Computed values

r²SCAN+SOC gives ScNi4Ga (space group Cmmm) an average volume per atom of 13 A^3/atom.
PBEsol gives InB3As2Sb2 (space group C2) an average volume per atom of 19 A^3/atom.
HSE06 gives CaCuF6 (space group R-3) an average volume per atom of 14 A^3/atom.
r2SCAN gives CuSnBi (space group F-43m) an average volume per atom of 24 A^3/atom.
PBEsol gives Al4CN2O (space group I-42m) (at 12 GPa) an average volume per atom of 10 A^3/atom.
HSE03 predicts that In3P2 (space group P-3m1) has an average volume per atom of 25 A^3/atom.
Experimentally, CdPtF6 (R-3) has a volume of 13.82 Å³/atom (diffraction). PBEsol gives CdPtF6 (space group R-3) an average volume per atom of 14 A^3/atom.
PET-OMat-S (machine-learned potential) predicts that TaVPt6 (space group Cmmm) has an average volume per atom of 15 A^3/atom.